DFT results

2H-InSe [P63/mmc], ε_biaxial = -4.5%, strain plane (0001) | PBE+D3(BJ) | calculated largest eigenvalue gap in the neighborhood of the Fermi level: 1.165 eV | calculated energy gap between occupied and unoccupied states: 1.165 eV; vs lab value: InSe (P63/mmc): band gap = 1.34 eV (as the energy of the lowest free exciton, at 17 K, by optical absorption, on a single crystal)
BaSeO3 [P21/m] | PBEsol | highest Γ-point phonon frequency of the simulation cell: 780.6 cm-1
triclinic SnSi2CGe2 [P1], substitutional bismuth on the tin site (Bi_Sn) (next to 2 C and 2 Ge), on 1 of 6 sublattice sites | LDA | density of states N(E) averaged over approximately EF ± 0.4 eV: 0.140 states/eV per atom
orthorhombic Ti4SnGeO12 [C222] | PBEsol | mean atomic volume: 19.8 A^3/atom
trigonal Ga8Se5S3 [P3m1], neutral gallium self-interstitial (Ga_i), relative to the pure elements, supercell of 48 atoms | r2SCAN+D3(BJ) | defect formation energy: 2.18 eV
CsCaI2Br [Pmmm] | PBE+D3(BJ) | calculated largest eigenvalue gap in the neighborhood of the Fermi level: 3.654 eV | calculated energy gap between occupied and unoccupied states: 3.654 eV
tetragonal AgAuF4 [I4/mcm], substitutional oxygen on the fluorine site (O_F), doped with 12.5% oxygen | revTPSS | total spin moment per cell: 1 Bohr magnetons | maximum local spin moment: 0.302 Bohr magnetons
TaV2S6, two-dimensional (2D) nanosheet | PBEsol | magnetization M: 0.15 μB per atom
orthorhombic In4GaSb4As [Imm2] | LDA | mixing energy relative to In4GaAs5 and In4GaSb5 in the Imm2 structure: 18.46 meV/atom
trigonal MgZnO2(11-20) surface [P3m1], 4.9 Å thick | PET-MAD-S 1.6+D3(BJ) (machine-learned potential) | surface energy γ: 1.58 J/m2
Bi3SbSeTe5 [Cm], sheet, 2 layers | rVV10 | energy of cleavage: 0.43 J/m2
rhombohedral ScZnAlO4(11-20) surface [R3m], 6.5 Å thick | PBEsol | EA: 2.80 eV
orthorhombic TiPtSi2 [Pmn21] | PET-MAD-S 1.6 (machine-learned potential) (remark: without LO-TO splitting) | maximum zone-center phonon frequency (no LO-TO splitting): 378 cm-1
Sn4S4TeSe3, two-dimensional (2D) nanosheet | PBEsol (remark: doubtful) | ionization potential: 5.93 eV
Rb2NiTe2 [Immm], (010) surface, 8.2 Å film | rev-vdW-DF2 (remark: doubtful: it includes the strain energy of another functional's geometry) | surface energy γ: 0.40 J/m2
trigonal HfTiMo2S4Te4 [P3m1] | PET-MAD-S 1.6 (machine-learned potential) (remark: doubtful: it includes the strain energy of another functional's geometry) | formation energy: -0.81 eV per atom
triclinic Ga5AlSb2As4 [P1] | MACE-MPA-0+D3(BJ) (machine-learned potential) | formation energy: -0.24 eV per atom
rhombohedral CdZnTe2 [R3m] | PW91 | calculated minimum direct band gap: 0.630 eV
Cu3Al2InO6 [C2/m] | PBEsol | mass density: 5.701 g/cc | mean distance to the closest neighbouring atom: 1.881 angstrom | lattice constant a: 5.193 angstrom | cell parameter along the b axis: 9.004 angstrom | lattice parameter c: 5.935 angstrom | lattice parameter β (conventional cell): 107.0 °
hexagonal LiMg7 [P-6m2], substitutional zirconium on the lithium site (Zr_Li), doped with 16.7% zirconium | r2SCAN+D3(BJ) (remark: doubtful: differences from other cells or methods may come from unequal k-meshes, smearings or other settings) | density of states N(E) averaged over approximately EF ± 0.4 eV: 0.414 states/eV per atom
CoNiGeSi [Pmc21], (010) surface, 17.5 Å film | SevenNet-0 (machine-learned potential) | surface energy γ: 1.66 J/m2
TiGeSi [F222], (110) surface, 8.5 Å film | RPBE | density of states N(E) averaged over approximately EF ± 0.2 eV: 0.558 states/eV per atom
rhombohedral K4ZnAs2 [R-3m] | MACE-MPA-0 (machine-learned potential) | formation energy: -0.45 eV per atom
bcc W | PBE | B0: 304 GPa; vs lab value: bulk modulus = 323.2 GPa (300 K)
tetragonal TaNbC2 [P4/mmm], neutral tantalum-site vacancy (V_Ta), supercell of 32 atoms | PBEsol | density of states N(E) averaged over approximately EF ± 0.4 eV: 0.319 states/eV per atom
Hf3ZrO8 [P1] | RPBE | calculated energy gap: 3.79 eV
Y2Sc3N5 [Immm], (010) surface, 7.0 Å film | PBEsol | surface energy γ: 1.20 J/m2
InN, (110)-oriented film, roughly 11 Å in thickness, outermost In sites occupied by Ga | PBE0@PBE | ionization potential: 6.60 eV
hexagonal HfB2, ε_biaxial = +1.6%, strain plane (0001) | PBEsol | lattice constant a: 3.176 angstrom | lattice parameter c: 3.421 angstrom; vs lab value: unstrained HfB2 (ZrB2 type, hexagonal, P6/mmm): a = 3.141, c = 3.47 Å (X-ray diffraction)
tetragonal Cu2TlTe2 [I4/mmm] | PBE | density of states N(E) averaged over approximately EF ± 0.4 eV: 0.387 states/eV per atom
TiSnSe4 [Pmn21], sheet, 2 layers | optB88-vdW | calculated energy gap: 0.00 eV
Al2AsBi [R3m], (11-20) surface, 8.4 Å film | HSE06 | calculated minimum direct band gap: 1.652 eV